Computed values

## Mn3S4 (#65)
DFT (r2SCAN) results
cell volume per atom: 18 Å^3/atom

## CaUF5 (#123)
DFT (r2SCAN) results
cell volume per atom: 13 Å^3/atom

## GdFe4Ga2Al6 (Immm)
DFT (r2SCAN) results
cell volume per atom: 15 Å^3/atom

## EuIr4Si2 (#65)
DFT (r2SCAN) results
cell volume per atom: 16 Å^3/atom

## NbRhIr (Pnma), no spin
DFT (r2SCAN) results
cell volume per atom: 15 Å^3/atom

## TiIrPt2 (#123)
DFT (r2SCAN) results
cell volume per atom: 15 Å^3/atom

## LiBaIn3N4 (#8)
r²SCANh results
cell volume per atom: 15 Å^3/atom

## Pd3Ag2HgTe2 (Pmma)
r²SCAN+rVV10 results
cell volume per atom: 19 Å^3/atom

## Na2Ti5O8N2 (#8)
r²SCAN+rVV10 results
cell volume per atom: 12 Å^3/atom

## Rb2MgPb (#129)
DFT (r2SCAN) results
cell volume per atom: 49 Å^3/atom

## CsICl2 (Pa-3)
r²SCAN+rVV10 results
cell volume per atom: 38 Å^3/atom
experimental value: CsICl2 (R-3m): volume 35.27 Å³/atom (diffraction)

## BaPbF4 (#166)
DFT (r2SCAN) results
cell volume per atom: 19 Å^3/atom